When cubic quadruple perovskite CaMn7O12 is calculated with r2SCAN+U, the pressure dependence ∂ν_i/∂P of the highest-frequency vibration is 4.7 cm-1/GPa, the Gruneisen parameter of the highest phonon mode is 1.57, the lowest mode gamma of vibrations at 50 cm-1 or higher is -0.1 and the elastic bulk modulus is 199 GPa. In the lab, CaMn7O12 (rhombohedral quadruple perovskite, R-3) shows a bulk modulus of 190 GPa (single crystal, 300 K, high-pressure single-crystal XRD).
When Ba5Se4S (Immm) is calculated with r2SCAN+rVV10, the pressure dependence ∂ν_i/∂P of the highest-frequency vibration is 5.7 cm-1/GPa, the Gruneisen parameter of the highest phonon mode is 1.21, the lowest mode gamma of vibrations at 50 cm-1 or higher is -0.6 and the elastic bulk modulus is 42 GPa.
When V2C (Pbcn) is calculated with DFT (r2SCAN), the pressure dependence ∂ν_i/∂P of the highest-frequency vibration is 3.7 cm-1/GPa, the Gruneisen parameter of the highest phonon mode is 1.31, the lowest mode gamma of vibrations at 50 cm-1 or higher is 0.53 and the elastic bulk modulus is 259 GPa.
We ran r2SCAN+rVV10 on MoTe2 (molybdenum ditelluride) (P-6m2) and found that its pressure dependence ∂ν_i/∂P of the highest-frequency vibration is 2.1 cm-1/GPa, its Gruneisen parameter of the highest phonon mode is 0.21, its lowest mode gamma of vibrations at 50 cm-1 or higher is 0.15 and its elastic bulk modulus is 29 GPa. Experimentally, MoTe2 (P63/mmc) has a bulk modulus of 39.4 GPa (by x-ray diffraction under pressure, on a powder).
When SrIrGe3 (I4mm) is calculated with DFT (r2SCAN), the pressure dependence ∂ν_i/∂P of the highest-frequency vibration is 4.5 cm-1/GPa, the Gruneisen parameter of the highest phonon mode is 1.83, the lowest mode gamma of vibrations at 50 cm-1 or higher is 1.1 and the elastic bulk modulus is 95 GPa.
We ran DFT (r2SCAN) on Sc4As3Te (Cmmm) and found that its pressure dependence ∂ν_i/∂P of the highest-frequency vibration is 4.0 cm-1/GPa, its Gruneisen parameter of the highest phonon mode is 1.23, its lowest mode gamma of vibrations at 50 cm-1 or higher is 0.4 and its elastic bulk modulus is 86 GPa.
We ran DFT (r2SCAN) on Pb3Ga3Ge2SbO14 (P321) and found that its pressure dependence ∂ν_i/∂P of the highest-frequency vibration is 4.9 cm-1/GPa, its Gruneisen parameter of the highest phonon mode is 0.63, its lowest mode gamma of vibrations at 50 cm-1 or higher is -0.7 and its elastic bulk modulus is 107 GPa.
We ran r2SCAN+rVV10 on SrMo2O5(SeO3)2 (P-1) and found that its pressure dependence ∂ν_i/∂P of the highest-frequency vibration is 2.6 cm-1/GPa, its Gruneisen parameter of the highest phonon mode is 0.08, its lowest mode gamma of vibrations at 50 cm-1 or higher is -0.08 and its elastic bulk modulus is 33 GPa.